Computed values

crystal, space group, case, method, remark, result, measured
LaEuPo₂, P4/mmm, -, DFT (PBEsol), -, bulk modulus 46 GPa, -
Tl₂In₃Cl₂Br₃, Cm, -, DFT (PBEsol), -, shear modulus (Hill average) 6.31 GPa; Young's modulus (Hill average) 17.24 GPa; highest zone-centre vibration of the computed cell 125.0 cm⁻¹; Poisson's ratio (Hill average) 0.365; longitudinal speed of sound in a polycrystal 2.364 km/s; transverse speed of sound in a polycrystal 1.089 km/s, -
LaRu₂Al₂, I4/mmm, -, PBEsol+DMFT, -, computed band gap 0.0 eV, -
InAl₂P₃, Imm2, "+2.4% equibiaxial strain in (001), other strain components zero", DFT (r2SCAN), -, computed band gap 1.9 eV, -
Ag₃BiSe₄, I4̄2m, -, vdW-DF-cx, -, lowest optical phonon at the zone centre (negative if imaginary) 17.97 cm⁻¹, -
TiCuAl₂, R3m, -, hybrid DFT (HSE06), without LO-TO splitting, highest zone-center phonon 328 cm-1, -
Sn₄Si₅Ge, Imm2, -, hybrid DFT (HSE06), -, energy of mixing from Sn2Si3 and Sn2Ge3 in the Imm2 structure 3.301 meV/atom, -
Sr₂NH (strontium nitride hydride), R3m, using the Ba₂NH cell parameters, hybrid DFT (HSE06), -, computed band gap 2.6 eV, -
Pb₃Mg₃Se₅Te, P3m1, -, DFT (r2SCAN), -, density 5.029 g/cm³; mean distance to the nearest neighbour 2.721 Å; lattice constant a 4.394 Å; lattice constant c 24.03 Å; mean distance from the Pb site to its 4 nearest neighbours 2.978 Å, -
ZrV₂C₂, R3̄m, -, DFT (PBEsol), -, elastic constant C33 409.2 GPa; elastic constant C44 78.69 GPa; Poisson's ratio (Hill average) 0.283; longitudinal speed of sound in a polycrystal 7.645 km/s; transverse speed of sound in a polycrystal 4.207 km/s; elastic Debye temperature 617.4 K, -
MgGaAlSeS2Te, P1, -1.6% biaxial strain in the (001) plane, PET-OMat-S+D3(BJ) (machine-learned potential), -, volume 24 Å³/atom, -
TaNi₂P₂, P3̄m1, -, DFT (PBEsol), -, "resistivity times mean free path, ρλ (in the basal plane) 11.13 10⁻¹⁶ Ω m²; resistivity times mean free path, ρλ (along c) 8.446 10⁻¹⁶ Ω m²; Poisson's ratio (Hill average) 0.357; longitudinal speed of sound in a polycrystal 5.734 km/s; transverse speed of sound in a polycrystal 2.701 km/s; elastic Debye temperature 382.7 K", -
CsTlK₂I₄, P2/m, -, DFT-LDA, -, electron effective mass 0.49 m_e, -
MnAu2Ga, Fm-3m, +2.4% uniaxial strain along [110], hybrid DFT (HSE06), -, computed band gap 0.0 eV, -
AgCuIn₂SeSTe₂, P1, -, r2SCAN0, -, energy of mixing from AgCuIn2Se2Te2 and AgCuIn2S2Te2 in the C2 structure -0.832 meV/atom, -
Mg₃Zn₄S₅Se₂, R3m, -, PET-OMAD-S (machine-learned potential), -, formation energy -1.0 eV/atom, -
Sc3AlN4, Pm-3m, at 4 GPa, DFT (r2SCAN), without LO-TO splitting, highest zone-center phonon 591 cm-1, -
Se (elemental selenium), C2/m, at 4 gigapascals, DFT-LDA, doubtful, volume 21 Å³/atom, "Se (P21/c) at ambient pressure: volume 29.81 Å³/atom (299 K, diffraction)"
Bi₂STeCl₂, P3m1, "[0001] axis strained by +2%, remaining dimensions unchanged", DSH, -, computed band gap 1.9 eV, -
KN₃ (potassium azide), R3̄m, -, DFT (r2SCAN), -, volume 20 Å³/atom, KN3 (I4/mcm): volume 16.62 Å³/atom (diffraction)
ScSbSe, P4/nmm, uniaxial strain ε = +4.5% along [001], DFT (r2SCAN), -, "density of states within about 0.2 eV of the Fermi level 0.419 states/eV per atom; uniaxial stress, positive in tension 3.831 GPa", -
Sn₅Se₃Te₂, C2/m, -, DFT (PBEsol), -, formation energy -0.4 eV/atom, -
Cu3Au-type Pt₃In, -, "[001] axis strained by +3.6%, remaining dimensions unchanged", PET-OMat-S (machine-learned potential), -, lowest optical phonon at the zone centre (negative if imaginary) 79.99 cm⁻¹, -
ScPd₂Sb, I4/mmm, -, DFT (PBEsol), -, "resistivity times mean free path, ρλ (along c) 75.73 10⁻¹⁶ Ω m²; Poisson's ratio (Hill average) 0.405; longitudinal speed of sound in a polycrystal 4.349 km/s; transverse speed of sound in a polycrystal 1.736 km/s; elastic Debye temperature 226.5 K", -
ZnSnP₂ (zinc tin diphosphide), P4̄m2, (001) in-plane biaxial strain of +1%, MACE-MPA-0 (machine-learned potential), -, "energy relative to the unstrained cell 1.459 meV/atom; mean in-plane stress, positive in tension 0.993 GPa", -
TaNbZnNi, P4mm, -, hybrid DFT (HSE06), -, density of states within about 0.2 eV of the Fermi level 0.663 states/eV per atom; mean Fermi velocity 4.168 10⁵ m/s, -
W₂C (tungsten hemicarbide), Pnnm, -, r2SCAN+D3(BJ)+SOC, -, volume 12 Å³/atom, -
Ba₂GeO₄ (dibarium germanate), Fddd, using the Ba₂SiO₄ cell parameters, AM05, -, computed band gap 3.8 eV, -
TiNb₂Mn₃, P4/mmm, "[100] axis strained by +1%, remaining dimensions unchanged", AM05, -, magnetic moment 0.1 μB/atom, -
Be₂Ge₂BiSb₃, C2, using the Be₂Si₂BiSb₃ cell parameters, DFT (r2SCAN), -, mean distance to the nearest neighbour 2.478 Å; mean distance from the Ge site to its 4 nearest neighbours 2.651 Å, -
RbLiO2, P63/mmc, -, DFT (r2SCAN), -, static dielectric constant 9, -
BaSr₃O₄, Pm3̄m, (001) in-plane biaxial strain of -1%, DFT (PBEsol), without LO-TO splitting, highest zone-center phonon 303 cm-1, -